Computed values

| formula | space group | case | measured | method | result |
|---|---|---|---|---|---|
| rhombohedral Fe₂S₃O₁₂ | - | -2% biaxial strain in the (0001) plane | Fe2S3O12 (monoclinic, P21/c): ordered moment 4.52 μB (for Fe, 4.2 K, both Fe sites constrained equal, powder neutron diffraction) | PBEsol | largest spin moment on one atom 4.047 μB; energy relative to the unstrained cell 2.720 meV/atom; mean in-plane stress, positive in tension -1.385 GPa |
| AgLi5AlSn | R3m | -1.6% uniaxial strain along [0001] | - | revPBE+D3(BJ) | density of states within about 0.2 eV of the Fermi level 0.311 states/eV per atom |
| Tl₂CdSnTe₄ | I-42m | - | volume 32.02 Å³/atom (175 K, diffraction) | MACE-MPA-0 (machine-learned potential) | volume 35.2 Å³/atom |
| In₂GaNAs₂ | P3m1 | at 6 GPa | - | PBEsol | theoretical band gap 0.00 eV |
| Mg₃ZnO₄ | P3m1 | - | - | GW (G0W0 from PBEsol) | theoretical smallest direct gap 4.148 eV |
| NaTlZn₂F₆ | Pmm2 | at 5 GPa | - | SCAN | mean electron effective mass 0.59 m_e |
| SiGe | Cm | - | - | PBEsol | shear modulus (Hill average) 55.23 GPa; Young's modulus (Hill average) 135.1 GPa |
| ErNdFe₁₇ | R3m | - | - | PBE | volume 13.6 Å³/atom |